Calculated properties

Formula, Space group, System, Functional, Volume per atom [Å³/atom], observed
Al8Cu2PtIr, C222, -, DFT-PBE, 15.5, -
Ge3SSeTe, Cm, uniaxially strained by +0.8% along [001], DFT-PBE, 25.1, -
Sn2GeTe3, P-3m1, (0001) plane strained biaxially by +2%, DFT-PBEsol, 29.7, -
NiPdGeSi, Pm, -, DFT-PBE, 14.5, -
Pt4GeSi3, Pmn21, (010) plane strained biaxially by +3.6%, DFT-PBEsol, 15.8, -
Sn4SSe2Te, Pmm2, -, DFT-PBEsol, 26.8, -
Al2In3BAs6, Cm, -, AM05, 24.1, -
ZrHfO4, P-4m2, (001) plane strained biaxially by -3%, DFT-r2SCAN, 10.6, -
NiCo3Fe2, P3m1, -, MACE-MPA-0 (machine-learned potential), 11.4, -
Ga2AlN3, I-4m2, -, DFT-PBE, 11.7, -
InScO3, Cm, -, DFT (LDA), 12.2, -
La2O2Te, I4/mmm, -, PET-OMat-S (machine-learned potential), 22.6, volume = 22.13 Å³/atom (diffraction)
PdPt2Ti, P4mm, -, MACE-MPA-0 (machine-learned potential), 15.5, -
PbTi3, P63/mmc, -, DFT-PBEsol, 17.9, -
Bi2Cs3Br9 perovskite, -, -, DFT-r2SCAN, 39.7, volume = 38.79 Å³/atom (diffraction)
Sn3GeO8, Immm, -, DFT-PBE, 11.9, -